DFT results

formula & symmetry & theory & result & measured \\
\hline
CuIrO₆Sr₃ & C2/c & HSE & calculated VBM–CBM gap 1.6 eV & - \\
MgMnO3 & R-3 & r2SCAN+U shifted to the HSE06 gap & E_onset (direct absorption, α = 1/μm) 3.96 eV; calculated excess of the optical onset over the energy gap 0.08 eV; E_onset (direct absorption, α = 10/μm) 4.03 eV; direct contribution to the absorption coefficient at 589 nm 0.00 per μm; photovoltaic efficiency limit of a 0.5 μm film from direct optical transitions 0.0 % & - \\
NbO₄Sc & Pnc2 & HSE & calculated VBM–CBM gap 4.9 eV & NbO4Sc (P2/c): optical gap = 4.8 eV (from a fit with excitons, not a Tauc plot, at room temperature, by diffuse reflectance, on a powder) \\
CaCu3Ti4O12 & Im-3 & r²SCAN & ΔE to next VB (same spin) 0.00 eV & - \\